{"formula": "rock salt tin arsenide", "sg": "Fm-3m", "case": "at 1 GPa", "xc": "LDA", "average volume per atom [Å³/atom]": 23}
{"formula": "YMnPb", "sg": "P6_3/mmc", "case": "on the lattice of ScMnPb", "xc": "HSE06", "remark": "doubtful; without LO-TO splitting", "top zone-centre optical mode [cm^-1]": 203}
{"formula": "Pd5Au", "sg": "P4/mmm", "xc": "HSE06", "remark": "doubtful: it relaxed to a cell whose proportions differ from the given one's by over 8%", "min. optical phonon freq. at Γ (imag. as negative) [cm^-1]": 54.41}
{"formula": "rock-salt InN", "sg": "Fm-3m", "case": "-1% uniaxial strain along [111]", "xc": "HSE06", "average volume per atom [Å³/atom]": 12, "measured": "unstrained InN (P63mc): volume = 15.39 Å³/atom (diffraction)"}
{"formula": "Ca2Pt5AuAl4", "sg": "Cmmm", "case": "+1.5% uniaxial strain along [001]", "xc": "HSE12", "average volume per atom [Å³/atom]": 18}
{"formula": "inverse Heusler Mn2FeAl", "sg": "F-43m", "case": "on the lattice of Mn2FeGa", "xc": "MACE-MPA-0 (machine-learned potential)", "min. optical phonon freq. at Γ (imag. as negative) [cm^-1]": 168.3}
{"formula": "K2HfWO6", "sg": "Fm-3m", "xc": "PBEsol", "average volume per atom [Å³/atom]": 13}
{"formula": "BaCaPd", "sg": "P21/m", "xc": "PBEsol", "average volume per atom [Å³/atom]": 35}
{"formula": "ordered InOI0.75Br0.25", "sg": "Cm", "xc": "r2SCAN+D3(BJ)", "ΔE_f [eV per atom]": -1.4}
{"formula": "L12 MnNi3", "sg": "Pm-3m", "case": "+1.6% biaxial strain in the (001) plane", "xc": "rSCAN", "density of states N(E) averaged over approximately E_F ± 0.2 eV [states/eV per atom]": 0.512, "Fermi-surface average of v_F [10⁵ m/s]": 4.528, "spin polarization near E_F [%]": -30.96, "max. atomic spin moment m_s [Bohr magnetons]": 3.634, "measured": "unstrained MnNi3 (Pm-3m): ordered moment = 3.18 μB (powder, for Mn, ordered, W = 0.905, neutron diffraction)"}
{"formula": "Sn2ZrSiO6", "sg": "R3", "xc": "SCAN+rVV10", "remark": "doubtful: it includes the strain energy of another functional's geometry", "ΔE_f [eV per atom]": -2.5}
{"formula": "Sc2AlHg", "sg": "Fm-3m", "xc": "PET-OMat-S (machine-learned potential)", "min. optical phonon freq. at Γ (imag. as negative) [cm^-1]": 108.1}
{"formula": "ordered Al0.25In0.75P0.75Sb0.25", "sg": "Pm", "case": "+1.2% uniaxial strain along [100]", "xc": "PET-MAD-S 1.6 (machine-learned potential)", "strain energy E_s [meV/atom]": 0.651, "uniaxial normal stress (compression negative) [GPa]": 0.665}
{"formula": "Lu2WMo", "sg": "P4mm", "xc": "PBEsol", "min. optical phonon freq. at Γ (imag. as negative) [cm^-1]": 67.59, "phonon contribution to the basal-plane electrical resistivity at room temperature [μΩ cm]": 20.54, "e-ph resistivity at room temperature (I ∥ c) [μΩ cm]": 31.38, "electron-phonon coupling strength λ": 0.405, "electron mean free path at room temperature [nm]": 5.489}
{"formula": "RbAuSe2O8", "sg": "P-1", "xc": "HSE06", "calculated direct band gap [eV]": 3.768}
{"formula": "β-CuCNS", "sg": "P6_3mc", "xc": "HSE06", "calculated direct band gap [eV]": 3.684, "measured": "CuCNS (rhombohedral beta-CuCNS, R3m): smallest direct gap = 3.84 eV (film, UV-vis absorption)"}
{"formula": "LuPdCuSn", "sg": "F-43m", "xc": "PBEsol", "bulk modulus K [GPa]": 120}
{"formula": "Ba2SrSO6", "sg": "Fm-3m", "xc": "optB88-vdW", "electron band mass [m_e]": 0.51}
{"formula": "MnTiF6", "sg": "R-3", "xc": "r2SCAN", "ΔE_f [eV per atom]": -3.4}
{"formula": "CaSnTeO6", "sg": "P312", "xc": "PBEsol", "min. optical phonon freq. at Γ (imag. as negative) [cm^-1]": 122.7, "mean electronic dielectric constant ε_∞": 3.657, "κ_l,avg (300 K) [W m⁻¹ K⁻¹]": 8.109, "lattice thermal conductivity perpendicular to the c axis at room temperature [W m⁻¹ K⁻¹]": 10.09, "lattice contribution to the c-axis thermal conductivity at room temperature [W m⁻¹ K⁻¹]": 4.142, "isotopically pure lattice thermal conductivity κ_pure at room temperature, averaged over x, y and z [W m⁻¹ K⁻¹]": 8.274}
{"formula": "CoSi2Al6", "sg": "P-62m", "case": "on the lattice of CoGa2Al6", "xc": "PBEsol+DMFT", "long-time d-shell moment in the paramagnet (maximum over sites) [Bohr magnetons]": 0.036, "max. instantaneous d moment [Bohr magnetons]": 1.312, "quasiparticle mass enhancement factor m*/m_b": 1.058}
{"formula": "Hf2Zr2Al3", "sg": "P6/mmm", "xc": "PET-OMat-S (machine-learned potential)", "average volume per atom [Å³/atom]": 20}
{"formula": "Fe3PdC", "sg": "Pm-3m", "xc": "PBEsol+DMFT", "long-time d-shell moment in the paramagnet (maximum over sites) [Bohr magnetons]": 1.898, "max. instantaneous d moment [Bohr magnetons]": 2.409, "quasiparticle mass enhancement factor m*/m_b": 4.157}
{"formula": "NaSbO2", "sg": "C2/c", "xc": "r2SCAN", "average volume per atom [Å³/atom]": 15}
{"formula": "L21 TaCo2Al", "case": "-2.25% uniaxial strain along [110]", "xc": "mBEEF", "magnetization M [μB per atom]": 0.5, "measured": "unstrained TaCo2Al (L2_1, Fm-3m): saturation moment per atom = 0.375 μB"}
{"formula": "CsCl-type CoGa", "case": "+2% biaxial strain in the (111) plane", "xc": "MACE-MPA-0 (machine-learned potential)", "average volume per atom [Å³/atom]": 12, "measured": "unstrained CoGa (Pm-3m): volume = 11.92 Å³/atom (diffraction)"}
{"formula": "BaCu2S2", "sg": "P-3m1", "xc": "rev-vdW-DF2", "average volume per atom [Å³/atom]": 20, "measured": "BaCu2S2 (Pnma): volume = 19.67 Å³/atom (diffraction)"}
{"formula": "Ca2ZnRu2", "sg": "C2/m", "xc": "r2SCAN+rVV10", "average volume per atom [Å³/atom]": 20}
{"formula": "ordered Hg0.6Zn0.4Te", "sg": "I-4m2", "xc": "BLYP", "average volume per atom [Å³/atom]": 37}
{"formula": "ZnAlBS4", "sg": "I-4", "xc": "HSE06", "electron band mass [m_e]": 0.52}
{"formula": "scandium(III) sulfide", "sg": "C2/m", "case": "-2.25% uniaxial strain along [010], other dimensions held", "xc": "DD-r2SCANH", "calculated direct band gap [eV]": 2.440, "measured": "unstrained Sc2S3 (Fddd): band gap = 2.53 eV (powder, diffuse reflection spectroscopy)"}
{"formula": "V5Al", "sg": "Cmmm", "case": "at 15 GPa", "xc": "PET-OMat-S (machine-learned potential)", "remark": "without LO-TO splitting", "top zone-centre optical mode [cm^-1]": 439}